YNbO<sub>4</sub> in P2/c, no. 13, (001) slab, film thickness 10.6 Å by HSE06@PBE → computed E<sub>g</sub> 5.6 eV [experimental value: bulk YNbO4 (C2/c): band gap 4.1 eV (powder, absorption edge and luminescence excitation)]
HfCoNiSi<sub>2</sub> in C2/m, no. 12, (010) slab, film thickness 5.5 Å by WC → computed E<sub>g</sub> 0.0 eV
Mg<sub>4</sub>SiGe in P4/mmm, no. 123 by HSE → computed E<sub>g</sub> 0.5 eV
HfTiO<sub>4</sub> in P2/c, no. 13, (001) slab, film thickness 10.1 Å by r²SCAN → computed E<sub>g</sub> 2.6 eV [experimental value: HfTiO4 (orthorhombic, Pbcn): optical gap 3.42 eV (film, annealed, indirect allowed transition, XPS Hf:Ti 0.38:0.62, optical absorption)]
CdZnO<sub>2</sub> in P3m1, no. 156 by PBEsol0 → computed E<sub>g</sub> 2.1 eV
In2PSb in R3m, (11-20) surface, 8.8 Å film by PW91 → computed E<sub>g</sub> 0.9 eV
HfC in P63mc, (10-10) surface, 9.8 Å film by r²SCAN (remark: doubtful: the gap is so narrow that the bands may be crossed or inverted) → computed E<sub>g</sub> 0.1 eV
cassiterite (SnO<sub>2</sub>), (001) slab, film thickness 8.1 Å by r2SCAN+rVV10 → computed E<sub>g</sub> 0.9 eV [experimental value: bulk SnO2 (P42/mnm): band gap 3.6 eV (bulk)]
zinc-blende InP in F-43m by PBE0@PBE → computed E<sub>g</sub> 1.7 eV [experimental value: band gap 1.35 eV (300 K)]
InGaAsP in Pmc2<sub>1</sub>, no. 26, (010) slab, film thickness 7.2 Å by AM05 → computed E<sub>g</sub> 1.2 eV
Mg2CdCuZn4O8 in Pm by LDA → computed E<sub>g</sub> 0.0 eV
α-RbAlF<sub>4</sub> in P4/mbm, no. 127 by GGA-PBE → computed E<sub>g</sub> 6.9 eV
PtCo<sub>2</sub>Si<sub>6</sub> in Immm, no. 71 by GGA-PBEsol → computed E<sub>g</sub> 0.0 eV
α-MgH<sub>2</sub>, (100) slab, film thickness 9.0 Å by HSE06@PBE → computed E<sub>g</sub> 4.6 eV
GaAl4Sb5 in Imm2, (100) surface, 8.7 Å film by r²SCAN → computed E<sub>g</sub> 0.9 eV [experimental value: Al0.8Ga0.2Sb (alloy, F-43m): band gap 1.49 eV (300 K, cast ingot, p-type 8.6e17 to 2.8e18 cm-3, optical)]
WMo<sub>3</sub>SSe<sub>7</sub> in Cm, no. 8, isolated sheet, 2-layer stack by PBE+D3(BJ) → computed E<sub>g</sub> 1.1 eV